Simulation summary

formula  space group  method  energy of formation [eV/atom]  experiment
NbSiC₂  P3m1, no. 156  PET-OMAD-S (machine-learned potential)  0.02  -
copper(II) telluride (CuTe)  P6₃/mmc, no. 194  revPBE  0.12  CuTe (Pmmn): formation enthalpy -23.5 kJ/mol (give or take 0.016, at 298 K, from the electromotive force of cells)